Simulation summary

r2SCAN+D3(BJ) gives monoclinic BaTiS4 (001) [C2/c] (11.1 Å film) a surface energy of 0.40 J/m2.

PBEsol predicts that the point defect Pt_Mg^× in tetragonal Sr2MgPt4Ga3 [P-4m2] (40-atom cell) has a density of states N(E) averaged over approximately EF ± 0.4 eV of 0.428 states/eV per atom.

HSE06+D3 predicts that a sheet of HfTeSe4 [C2/m] (2 layers) (remark: doubtful: the k-points may have missed a band edge, or a crossing of bands) has a valence band maximum below the vacuum level of 5.82 eV.

HSEsol predicts that orthorhombic Ca2SnSe4 (010) [Pbam] (17.5 Å film) has a valence band maximum below the vacuum level of 5.65 eV.

r2SCAN+SOC gives tetragonal CaLaZn (100) [I4mm] (7.2 Å film) (remark: doubtful: it includes the strain energy of another functional's geometry) a surface energy of 0.86 J/m2.

HISS predicts that the (0001) surface of MgGa2 [P63/mmc] (13.6 Å film) (remark: doubtful) has a density of states N(E) averaged over approximately EF ± 0.2 eV of 0.292 states/eV per atom.

rVV10 predicts that the point defect V_In^× (site 2 of 4) in hexagonal In2SeS [P63mc] (48-atom cell) (remark: doubtful: the moment doesn't fit the electron count, so bands are partly filled on this k-mesh) has a total magnetization of the cell of 0.760 Bohr magnetons and a highest spin magnetic moment among all atomic sites of 0.136 Bohr magnetons.

r2SCAN+D3(BJ)-ATM predicts that Mg2HfPt3 [P-3m1] has a computed bandgap of 0.00 eV.

r²SCAN gives Bi substituting for Co in MnCoGe [P63/mmc] (1 in 12) (remark: doubtful) a substitutional energy of 2.88 eV.

r2SCAN+D3(BJ) predicts that an ultrathin sheet of monoclinic PtV2Se6 [C2/m] (1 layer) has an electron work function of 5.60 eV.

HSE06 predicts that tetragonal Cs2K2Mg4SbAs3 [I4mm] has an average electron effective mass of 0.17 m_e.

rVV10 gives a neutral Si-on-Te antisite in TaSiTe [P4/nmm] (24-atom cell, from the pure elements) a formation energy of 1.20 eV.

B3LYP gives vanadium substituting for gallium (site 2 of 2) in γ-GaSe (25% V) a computed largest energy gap near the Fermi level of 0.525 eV, a computed occupied-unoccupied gap of 0.525 eV, a total magnetization of the cell of 2 Bohr magnetons and a highest spin magnetic moment among all atomic sites of 2.084 Bohr magnetons. Measurements on undoped GaSe (R3m) find a band gap of 2.0 eV.

BEEF-vdW gives the point defect V_Se^× (next to 3 Mo) in a sheet of NbMo2Se6 (27-atom cell, from the pure elements) (remark: doubtful: it includes the strain energy of another functional's geometry) a formation energy of 2.54 eV.

r2SCAN+rVV10 gives trigonal CsYMnBr6 [P312] (remark: doubtful) an average electron effective mass of 2.76 m_e.

PBEsol gives trigonal La3GeS2 (11-20) [P-3m1] (4.2 Å film) an electron work function of 2.64 eV.

sX-LDA predicts that fluorite-type PtAl2 (311) [Fm-3m] (14.2 Å film) (remark: doubtful: it includes the strain energy of another functional's geometry) has a surface energy of 1.79 J/m2.

HSE06 gives an ultrathin sheet of RhClI2 a valence band maximum below the vacuum level of 6.62 eV.

PET-MAD-S 1.6+D3(BJ) (machine-learned potential) predicts that MgCd2STe2 [P3m1] (remark: without LO-TO splitting) has a highest-frequency Γ mode without LO–TO splitting of 295 cm⁻¹.

rVV10 predicts that the point defect Mg_Hf (13-fold site) in tetragonal Hf3Te2 [I4/mmm] (1 in 15) has a density of states N(E) averaged over approximately EF ± 0.4 eV of 0.591 states/eV per atom.

HSE06 gives monoclinic HgZn3Te4 [Cm] a lattice constant a of 14.65 Å, a b of 4.416 Å, a lattice parameter c of 7.657 Å, a density ρ of 6.176 g/cm3, a mean nearest-neighbor separation of 2.678 Å and a β angle of the conventional unit cell of 99.94 degrees.

PBEsol gives the (010) surface of Ni2InTe [Pbcm] (10.2 Å film) a computed bandgap of 0.00 eV.

PET-OMat-S+D3(BJ) (machine-learned potential) gives the point defect V_Rb^× in monoclinic Rb2Se5 [C2/m] (28-atom cell, Se-rich) a formation energy of 0.52 eV.

r²SCAN gives the (100) surface of Nb8Mn [I4/mmm] (9.7 Å film) a surface energy of 2.44 J/m2.